| Compound | Symmetry | Functional | Remark | Result | lab value |
|---|---|---|---|---|---|
| Rb2AuI | Cmcm | r²SCAN | - | enthalpy of formation -1.06 eV atom⁻¹ | - |
| carbon | No. 166 | GFN1-xTB (tight binding) | - | mean atomic volume 8.6 A^3/atom | C (Fd-3m): volume 5.67 Å³/atom (303 K, diffraction) |
| Ba2LuPO6 | No. 225 | BEEF-vdW | without LO-TO splitting | maximum zone-center phonon frequency (no LO-TO splitting) 715 cm⁻¹ | - |
| Al2BiSbO8 | No. 71 | SOGGA11 | doubtful | ε∞ (isotropic average) 4.405; directionally averaged long-wavelength refractive index 2.099 | - |